Calculated properties

| Formula | Space group | lab value | Functional | Remark | Volume [Å³/atom] |
|---|---|---|---|---|---|
| V2MoWPd8 intermetallic | #139 | - | r2SCAN | - | 14.7 |
| La5NS4 | R-3m | - | r²SCAN+D3(BJ) | - | 23.6 |
| La2Y2Ge2O | #139 | - | PBEsol | - | 23.6 |
| KGeF2Cl | P21/m | - | SevenNet-0+D3(BJ) (machine-learned potential) | - | 21.6 |
| PtCoMn4 intermetallic | #11 | - | HSE06 | doubtful | 15.5 |
| antiperovskite Na3SeH | - | - | rVV10 | - | 18.5 |
| ytterbium aluminum germanide YbAl2Ge2 | #164 | volume = 21.34 Å³/atom (293 K, diffraction) | PET-OMat-S (machine-learned potential) | doubtful: it relaxed to a cell whose proportions differ from the given one's by over 8% | 20.6 |
| CrIr2Ru3 intermetallic | #38 | - | PBEsol | - | 13.2 |
| Ba2NiBiO6 | I4/mmm | - | r2SCAN | - | 13.7 |
| Ti4VGa3 | I4/mcm | - | r2SCAN | doubtful | 15.8 |
| Ti3Fe2Al intermetallic | #123 | - | PET-OMat-S (machine-learned potential) | - | 14.0 |
| Fe2Bi3SbF16 | Cm | - | PET-OMat-S (machine-learned potential) | - | 15.3 |
| ordered InTe0.5S0.5 | #8 | - | PET-OMAD-S+D3(BJ) (machine-learned potential) | - | 28.7 |
| lead tin selenide PbSn3Se4 | #65 | - | SG4 | - | 26.5 |
| Ca2Cu2Sn | C2/c | - | PBEsol | - | 21.3 |
| indium gallium aluminum phosphide InGa3AlP5 | #44 | - | PBEsol | - | 21.2 |
| MoOI4 | #1 | - | rev-vdW-DF2 | - | 30.1 |
| LiBSe2 | #122 | - | r2SCAN | - | 17.8 |
| AgAu5Cu10 | Immm | - | EAM (force field) | - | 13.9 |
| BaNiGe | Pnma | volume = 25.03 Å³/atom (293 K, diffraction) | r²SCAN+rVV10 | - | 24.7 |
| Hf3Rh2In3 intermetallic | #189 | - | PBEsol | - | 19.1 |
| LaZn4 intermetallic | #63 | volume = 20.01 Å³/atom (296 K, diffraction) | PBEsol | - | 18.8 |
| Mn3Fe3Co5Si5 | R3m | - | MACE-MPA-0 (machine-learned potential) | - | 10.8 |
| mercury thallium tin iodide HgTl2SnI4 | #12 | - | r²SCAN+D3(BJ)-ATM | - | 38.6 |
| ilmenite-type zinc metagermanate | - | - | HSE06 | - | 9.9 |
| ordered Ta0.5Nb1.5C | #31 | - | PBEsol | - | 13.7 |
| AgAl intermetallic | #123 | AgAl (R-3m): volume = 17.18 Å³/atom (diffraction) | MACE-MPA-0 (machine-learned potential) | - | 16.9 |
| Ni4Al intermetallic | #74 | - | PBEsol | - | 10.9 |
| FePt5Zn4 intermetallic | #123 | - | SevenNet-l3i5 (machine-learned potential) | - | 14.2 |
| PtPd4Ag4 intermetallic | #139 | - | PBEsol | - | 15.4 |
| Ba2NiSbO6 | #225 | - | LDA | - | 12.3 |
| titanium ruthenium silicide TiRuSi | #62 | TiRuSi (Ima2): volume = 14.16 Å³/atom (diffraction) | PET-MAD-S 1.6 (machine-learned potential) | - | 14.4 |